Calculated properties

We ran SevenNet-l3i5 (machine-learned potential) on Al2LaO6Y (I-42m, no. 121) and found that its volume is 11 Å³ per atom. We ran rigid-ion Morse (force field) on ZrO2 (Pnma) and found that its volume is 22 Å³ per atom. As measured, ZrO2 (P21/c) has a volume of 11.88 Å³/atom (diffraction). We ran MACE-MPA-0 (machine-learned potential) on rutile-type ruthenium(IV) oxide and found that its volume is 11 Å³ per atom. Experimentally, RuO2 (P42/mnm) has a volume of 10.45 Å³/atom (diffraction). We ran PBEsol on GeHfN2O (Cm, no. 8) and found that its volume is 15 Å³ per atom. We ran PBEsol on PdSSe (Pca21, no. 29) and found that its volume is 20 Å³ per atom. When zirconium titanate (ZrTiO4) (Pmc21, no. 26) is calculated with PET-OMAD-S (machine-learned potential), the volume is 18 Å³ per atom. When gallium phosphide (GaP) is calculated with PBE, the volume is 21 Å³ per atom. Experimentally, it has a volume of 20.24 Å³/atom (diffraction). When SrCdAs2O7 (P-1) is calculated with PBEsol, the volume is 14 Å³ per atom. When KNaO6Ta2 (Pmm2, no. 25) is calculated with PBEsol, the volume is 12 Å³ per atom. We ran PET-MAD-S 1.6 (machine-learned potential) on HfSi4Ta (P21/m, no. 11) and found that its volume is 15 Å³ per atom. When wurtzite CdTe (P63mc) is calculated with bond-order (force field), the volume is 34 Å³ per atom. In experiments on CdTe (F-43m), the volume is 34.01 Å³/atom (diffraction). We ran PBEsol on AgCoCuRh (P1, no. 1) and found that its volume is 13 Å³ per atom. When PtPdGeSi (Pmn21) is calculated with PBEsol, the volume is 15 Å³ per atom. We ran PBE on GaO3Sc (R-3, no. 148) and found that its volume is 11 Å³ per atom. When VPd3Ni2Si3 (Amm2) is calculated with PBEsol, the volume is 13 Å³ per atom. We ran MACE-MPA-0 (machine-learned potential) on L10 CoPt (P4/mmm, no. 123) and found that its volume is 14 Å³ per atom. Experiment gives it a volume of 13.34 Å³/atom (diffraction).